We ran r²SCAN on ordered Si0.5Ge0.5(11-20) (P-6m2, hexagonal) (film thickness: 7.8 Å, termination: H) and found that its valence band maximum below the vacuum level is 4.91 eV.
When BiNbO4(010) (P2/c, monoclinic) (5.7 Å thick) is calculated with PBE, the valence band maximum below the vacuum level is 7.19 eV.
When Al2NP(11-20) (P3m1, trigonal) (7.0 Å thick) is calculated with HSEsol, the valence band maximum below the vacuum level is 5.84 eV.
We ran rev-vdW-DF2 on a 2D form of orthorhombic GeSe (2 layers thick) and found that its valence band maximum below the vacuum level is 4.70 eV. Measurements on GeSe (orthorhombic layered, Pnma) find an ionisation energy of 5.48 eV (XPS).
When AlSb(110) (13.2 Å thick) is calculated with LDA, the valence band maximum below the vacuum level is 5.01 eV. Experiment gives it an ionisation energy of 5.22 eV ((110) face).
We ran PBE on Al2SiO5(001) (Cmcm, orthorhombic) (4.5 Å thick) and found that its valence band maximum below the vacuum level is 5.14 eV.
When CuPt-ordered Al0.5Ga0.5As(11-20) (R3m, rhombohedral) (8.1 Å thick) is calculated with PBE, the valence band maximum below the vacuum level is 5.18 eV.
We ran RPBE on a sheet of Pd2Pt2TeSe3S4 (remark: doubtful) and found that its valence band maximum below the vacuum level is 4.90 eV.
When ordered Si0.5Sn0.5(100) (Imm2, orthorhombic) (film thickness: 6.3 Å, termination: H) is calculated with r²SCAN, the valence band maximum below the vacuum level is 4.80 eV.
We ran PBEsol on the (100) surface of rutile TiO2 (P42/mnm) (6.9 Å film) and found that its valence band maximum below the vacuum level is 7.81 eV. In the lab, TiO2 (P42/mnm) shows an ionisation energy of 7.36 eV (single crystal, (001) face, photoelectron spectroscopy).
When a 2D form of BiSbSeTe2 (P2/m, monoclinic) (1L) is calculated with PBEsol+D3(BJ), the valence band maximum below the vacuum level is 5.18 eV.
We ran LDA on GaAlNP(11-20) (R3m, rhombohedral) (8.6 Å thick) and found that its valence band maximum below the vacuum level is 4.76 eV.
We ran PBE on Ga3SbAs2(11-20) (P3m1, trigonal) (8.4 Å thick) and found that its valence band maximum below the vacuum level is 4.78 eV.
When a 2D form of delta-GaSe (1L) is calculated with rev-vdW-DF2, the valence band maximum below the vacuum level is 6.02 eV. Experimentally, GaSe (phase not stated) has an ionisation energy of 5.4 eV.
We ran PBE+D3(BJ) on the (100) surface of LaAlTe3 (I-4m2) (8.8 Å film) and found that its valence band maximum below the vacuum level is 5.53 eV.
We ran PBEsol+D3 on InGa2P3(11-20) (P3m1, trigonal) (5.9 Å thick) and found that its valence band maximum below the vacuum level is 5.37 eV.
When Te_S in a sheet of B6C3SeS2 (1 out of 6) is calculated with HSE06 (remark: doubtful), the valence band maximum below the vacuum level is 4.87 eV.
We ran LDA on tetragonal YOF(100) (P4/nmm, tetragonal) (7.6 Å thick) and found that its valence band maximum below the vacuum level is 5.63 eV.
We ran r2SCAN0 on a 2D form of ordered W0.5Mo0.5O3 (Pmn21, orthorhombic) (1L) (remark: doubtful) and found that its valence band maximum below the vacuum level is 9.86 eV.
When the (110) surface of rock-salt BaTe (Fm-3m) (22.6 Å film) is calculated with PBE, the valence band maximum below the vacuum level is 3.96 eV. Measurements on BaTe (cubic, Fm-3m) find an ionisation energy of 4.8 eV (298 K, photoelectric threshold).
We ran LDA on a (100)-oriented film of ZrO2 (about 8 Å thick, with sulfur in place of the outermost oxygen) and found that its valence band maximum below the vacuum level is 6.74 eV.
We ran r2SCAN+D3(BJ)-ATM on Li2TaNbO6(11-20) (R-3, rhombohedral) (5.2 Å thick) and found that its valence band maximum below the vacuum level is 7.20 eV.
We ran PBE on a 2D form of SnS and found that its valence band maximum below the vacuum level is 4.43 eV.
When In3PAsSb(100) (Imm2, orthorhombic) (10.9 Å thick) is calculated with HSE06, the valence band maximum below the vacuum level is 5.03 eV.
We ran HSE06@PBE on a sheet of 2H-WSSe (P63mc) (1 layer) (remark: doubtful) and found that its valence band maximum below the vacuum level is 5.27 eV.
When a sheet of Mo2SSe3 (P2/m) (1 layer) is calculated with PBE+D3(BJ) (remark: doubtful), the valence band maximum below the vacuum level is 5.57 eV.
When a sheet of SnPtS4 (P2/m) (2 layers) is calculated with LDA, the valence band maximum below the vacuum level is 6.27 eV.
We ran MS2 on ordered PbS0.5Se0.5(11-20) (R-3m, rhombohedral) (8.6 Å thick) and found that its valence band maximum below the vacuum level is 4.71 eV.
When Ge7C(11-20) (P3m1, trigonal) (7.6 Å thick) is calculated with r²SCAN, the valence band maximum below the vacuum level is 4.70 eV.
When LiGaGe(11-20) (P63mc, hexagonal) (10.5 Å thick) is calculated with LDA, the valence band maximum below the vacuum level is 4.22 eV.
We ran PBEsol on the (001) surface of orthorhombic LaScO3 (Pnma) (8.5 Å film) and found that its valence band maximum below the vacuum level is 5.68 eV.
When matlockite-type BaHCl(100) (8.8 Å thick) is calculated with rSCAN, the valence band maximum below the vacuum level is 5.22 eV.